r2SCAN+rVV10 run on Mg2NiSi (space group P6_3/mmc, no. 194) finished: mean atomic volume = 15 A^3/atom
HSE06 run on W5MoN6 (space group P-62m, no. 189) (remark: doubtful: it includes the strain energy of another functional's geometry) finished: formation energy = -0.1 eV atom⁻¹
PBEsol run on Mg6SeSTe4 (space group C2/m, no. 12) finished: lowest zone-center optical phonon frequency (negative if imaginary) = 48.12 cm^-1
PBEsol run on V4NiPd (space group Cmmm, no. 65), +3% (001) biaxial strain (remark: without LO-TO splitting) finished: highest-frequency Γ mode without LO–TO splitting = 288 cm^-1
rev-vdW-DF2 run on LiScS2 (space group P-3m1, no. 164) finished: mean atomic volume = 18 A^3/atom
PET-MAD-S 1.6 (machine-learned potential) run on In2Al5As5Sb2 (space group R3m, no. 160) finished: lowest zone-center optical phonon frequency (negative if imaginary) = 27.68 cm^-1, isotropic average of the lattice thermal conductivity tensor at 300 K = 16.26 W/mK, κ_lat ⊥ c at 300 K = 19.45 W/mK, c-axis component of the lattice thermal conductivity tensor at 300 K = 9.894 W/mK, lattice thermal conductivity (κxx + κyy + κzz)/3 at 300 K with one isotope per element = 16.33 W/mK
LDA run on RbY2CsS4 (space group P-6m2, no. 187) finished: calculated electronic band gap = 2.1 eV
PBEsol run on IrAgCu3 (space group Cm), +2.4% biaxial strain in the (001) plane (remark: without LO-TO splitting) finished: highest-frequency Γ mode without LO–TO splitting = 249 cm^-1
MACE-MPA-0 (machine-learned potential) run on FeNi5 (space group Cmmm) finished: mean atomic volume = 11 A^3/atom
optB88-vdW run on Ti3S5Se (space group R3, no. 146) finished: DOS near EF (about ±0.2 eV) = 0.169 states/eV per atom
LDA run on ZrNbC (space group R3m) finished: calculated electronic band gap = 0.0 eV
r2SCAN run on Cu2SiS3 (space group Cmc2_1, no. 36), -1% (001) biaxial strain finished: mean atomic volume = 17 A^3/atom
LDA run on InHf2Ti (space group P4/mmm) finished: mean atomic volume = 19 A^3/atom
PBEsol run on W2AgRh (space group Pmm2, no. 25) finished: isotropic Poisson ratio (VRH) = 0.322, polycrystalline longitudinal sound velocity = 5.104 km s⁻¹, S-wave velocity of the polycrystalline material = 2.617 km s⁻¹, elastic-constant Debye temperature TD = 353.4 K
HSE06 run on Ag2CuSi (space group P4/mmm) (remark: doubtful: it includes the strain energy of another functional's geometry) finished: formation energy = 0.3 eV atom⁻¹
HSE06 run on MgLaCuGa (space group F-43m, no. 216) finished: mean atomic volume = 22 A^3/atom
PBEsol run on KCoO2 (space group P4/nmm, no. 129), +1% (001) biaxial strain (remark: not the ground state) finished: magnetization M = 1.0 μ_B/atom
r2SCAN run on Mg2BeP2 (space group P3m1, no. 156) finished: hole eff. mass (directional harmonic avg.) = 0.451 m_0
BEEF-vdW run on L12 Cu3Al finished: DOS near EF (about ±0.4 eV) = 0.305 states/eV per atom
rev-vdW-DF2 run on PtPdSe4 (space group P-1, no. 2) finished: calculated electronic band gap = 0.0 eV
HSE06 run on chalcopyrite AgTlSe2, -0.75% (100) biaxial strain finished: mean atomic volume = 29 A^3/atom [lab value: unstrained AgTlSe2 (P-31m): volume = 28.01 Å³/atom (diffraction)]
PBEsol run on Mg3ZnAg2 (space group P4/mmm) finished: orientationally averaged unscreened plasma frequency = 7.697 eV, intraband plasma energy for polarisation parallel to the basal plane = 7.879 eV, ωp ∥ c = 7.319 eV, direction-averaged ρλ = 10.39 10⁻¹⁶ Ω m², (ρλ)_ab = 9.921 10⁻¹⁶ Ω m², ρ × λ parallel to the c axis = 11.47 10⁻¹⁶ Ω m²
HISS run on hexagonal FeGe (space group P6/mmm), -1.5% biaxial strain in the (10-10) plane finished: magnetization M = 1.3 μ_B/atom [lab value: unstrained FeGe (B20, P213): saturation moment per atom = 0.5 μB (bulk, field-saturated helimagnet)]
HSE06 run on Pt6CdAg3 (space group Pm, no. 6) finished: DOS near EF (about ±0.4 eV) = 0.448 states/eV per atom, energy of mixing ΔE_mix (reference states: Pt3Ag2 and Pt3Cd2, both in space group R-3m) = -16.63 meV/atom
MACE-MPA-0 (machine-learned potential) run on Pb2AlNbO6 (space group Fm-3m, no. 225) finished: G_Hill = 76.64 GPa, E_VRH = 198.2 GPa, C11 = 239.2 GPa, C12 = 120.3 GPa, C44 = 90.87 GPa, isotropic Poisson ratio (VRH) = 0.293
HSE06 run on Rb2Au6SiGe (space group R3m, no. 160) finished: max. Γ phonon freq. (computed cell) = 311.4 cm^-1, energy of mixing ΔE_mix (reference states: RbAu3Si and RbAu3Ge, both in space group R3m) = -1.371 meV/atom
PBEsol run on Rb4IBr3F4 (space group Amm2, no. 38) finished: polycrystalline longitudinal sound velocity = 2.772 km s⁻¹, S-wave velocity of the polycrystalline material = 1.375 km s⁻¹, elastic-constant Debye temperature TD = 152.9 K
MS0 run on SrPt2ZnAl (space group I-4m2, no. 119) finished: calculated electronic band gap = 0.0 eV
LDA run on InGa2PSb2 (space group P3m1, no. 156), P = 4 GPa finished: calculated electronic band gap = 0.0 eV
PBEsol run on Na4SrAs2 (space group R-3m, no. 166) finished: electron effective mass = 0.06 m_0
PET-OMat-S (machine-learned potential) run on K2HgSe2 (space group I4/mmm, no. 139) finished: lowest zone-center optical phonon frequency (negative if imaginary) = 11.57 cm^-1
PBEsol run on Nb2MoCo (space group P4/mmm), +3.6% uniaxial strain along [001] finished: lowest zone-center optical phonon frequency (negative if imaginary) = 109.4 cm^-1